Computed values

Measurements on K2Ce(PO4)2 (P21/c) find a band gap of 2.46 eV (optical absorption). According to SCAN, K2Ce(PO4)2 (I41/amd) has a calculated E_g^dir of 1.80 eV.

When SnO2 (P42/mnm) is measured, the band gap is 3.6 eV (tetragonal). According to r2SCAN with independent particles and HSE06's gap, where absorption reaches 1 per μm, rutile SnO2 (with r2SCAN cell and atomic positions) has a calculated optical gap E_opt of 3.62 eV.

Measurements on Fe3Si (Fm-3m) find a formation enthalpy of -93.8 kJ/mol, or -0.243 eV/atom (298 K). At the r2SCAN+D3 level, gupeiite (Fe3Si) shows a heat of formation of -0.24 eV per atom.

At the GGA-PBEsol level, monoclinic CuO (C2/c) shows a total magnetic moment per atom of 0.00 μB per atom.

As measured, Nb3Sn (Pm-3n) has a volume of 18.33 Å³/atom (diffraction). At the PET-OMat (a learned potential that was trained on PBE), at its own relaxed structure and not DFT's level, A15 Nb3Sn (Pm-3n) shows a mean atomic volume of 18.9 Å³ per atom.

At the GGA-PBEsol level, RbOs2O6 (Fd-3m) shows a total magnetic moment per atom of 0.00 μB per atom.

In experiments on SiC (F-43m), the band gap is 2.36 eV (3C, 300 K). At the vdW-DF-cx level, 3C-SiC shows a calculated bandgap energy of 1.32 eV.

Experimentally, ZrCoSb (F-43m) has a = 6.074 Å (300 K, powder XRD). According to vdW-DF3-opt2, half-Heusler ZrCoSb has an a of 6.059 angstrom.

At the HSE06+D3 level, CdSb (Pbca) shows a compression modulus of 54 GPa.

At the revPBE+D3 level, Ti2AlN (P63/mmc) shows a mean atomic volume of 12.5 Å³ per atom.

When AuTeI (P21/c) is measured, the optical gap is 0.9 eV (approximate value, spectral reflectance). At the CAM-B3LYP level, AuTeI (P21/c, monoclinic) (geometry optimized at the r²SCAN+rVV10 level) shows a calculated E_g^dir of 3.66 eV.

According to r2SCAN+D3, LaB6 (Pm-3m, cubic) has a calculated bandgap energy of 0.00 eV.

As measured, Li2GeO3 (Cmc21) has a = 9.634, b = 5.481, c = 4.843 Å (diffraction, on the paper's own axes). At the GGA-PBEsol level, Li2GeO3 (Cmc21) shows an a of 9.609 angstrom, a unit-cell edge length b of 5.463 angstrom and a unit-cell parameter c of 4.854 angstrom.

Experimentally, ReB2 (P63/mmc) has a = 2.9, c = 7.478 Å (diffraction). At the PBE+D3 level, hexagonal ReB2 shows an a of 2.888 angstrom and a unit-cell parameter c of 7.459 angstrom.

Experimentally, YB6 (Pm-3m) has a bulk modulus of 165.9 GPa (cubic CaB6-type, 300 K, synchrotron X-ray diffraction in diamond anvil cell). At the r²SCAN level, YB6 (Pm-3m, cubic) shows a compression modulus of 179 GPa.

According to r²SCAN, tetragonal Heusler Rh2FeSn has a heat of formation of -0.38 eV per atom.

According to HSEsol, rock-salt SrSe (Fm-3m) has a G_iso of 30.6 GPa, a tensile modulus (isotropic) of 75.5 GPa, an effective isotropic Poisson ratio of 0.232, an elastic stiffness constant C11 of 109 GPa, an elastic stiffness constant C12 of 15.6 GPa and an elastic stiffness constant C13 of 15.6 GPa.

In experiments on Na2Ga2GeS6 (Fdd2), the volume is 23.31 Å³/atom (293 K, diffraction). At the optB88-vdW level, Na2Ga2GeS6 (Fdd2, orthorhombic) shows a mean atomic volume of 23.7 Å³ per atom.

Experimentally, AlN (P63mc) has an electronic permittivity of 4.6. According to HSE, wurtzite AlN (P63mc) has an optical permittivity ε_opt of 4.14.

At the r2SCAN+D3 level, 8H hexagonal perovskite LiBa4Ta3O12 (remark: of the electrons alone, at long wavelengths) shows an index of refraction (n) of 2.08 and a linear birefringence of 0.0618.

According to revPBE+D3, dolomite CaMg(CO3)2 (R-3, rhombohedral) has an optical permittivity ε_opt of 2.75.

At the revPBE+D3 level, Mg3Al2Si3O12 (Ia-3d, cubic) (remark: the highest polar mode's) shows a long-wavelength transverse optical (TO) phonon frequency of 955 cm-1.

At the vdW-DF-cx level, β-Ti3Au (Pm-3n) shows a heat of formation of -0.40 eV per atom.

According to PBE0, PrB6 (Pm-3m, cubic) has a heat of formation of -0.52 eV per atom.